Simulation summary

AgBC4PN3 in #160 / r2SCAN meta-GGA / electron effective mass: 3.14 m_e
MgGa2As2O7 in #155 / r2SCAN meta-GGA / enthalpy of formation: -1.8 eV atom⁻¹
AgInGeO4 in #82 / MACE-MPA-0 (machine-learned potential) / G_H: 16.91 GPa / VRH Young's modulus: 46.16 GPa / C11: 80.24 GPa / C12: 47.30 GPa / C13: 49.67 GPa / C33: 63.83 GPa
Fr2S3 in #36 / r2SCAN meta-GGA / cell volume per atom: 37 Å³/atom
Pt2Te in #194, +1.5% uniaxial strain parallel to [1-100] / r2SCAN meta-GGA / near-Fermi-level density of states (DOS, window half-width ≈ 0.2 eV): 0.466 states/eV per atom / E_strained − E_unstrained: 1.419 meV per atom / applied uniaxial stress (σ > 0 for tension): 1.510 GPa
MgZn6S7 in #160 / r2SCANh / computed bandgap: 3.4 eV
layered hexagonal MgMoN2, +1.6% uniaxial strain parallel to [11-20] / r2SCAN meta-GGA / average transverse strain: -0.305 %
LiNbRhTl in #216 / GGA-PBEsol (remark: doubtful) / static dielectric constant ε_0: 41
Ti2PtCuAl4 in Amm2 / r2SCAN meta-GGA / resistivity ρ at 300 K: 73 micro-ohm cm
CuInSnS4 in #82 / optB88-vdW (remark: without LO-TO splitting) / highest-frequency Γ mode without LO–TO splitting: 310 cm^-1; vs observed: CuInSnS4 (alloy, Fd-3m): highest zone-centre phonon = 353 cm⁻¹ (Raman)
Ag3AsS4 in #31 / r2SCAN meta-GGA / cell volume per atom: 23 Å³/atom; vs observed: volume = 22.33 Å³/atom (diffraction)
Y2VCu3 in #166 / GGA-PBEsol (remark: without LO-TO splitting) / highest-frequency Γ mode without LO–TO splitting: 226 cm^-1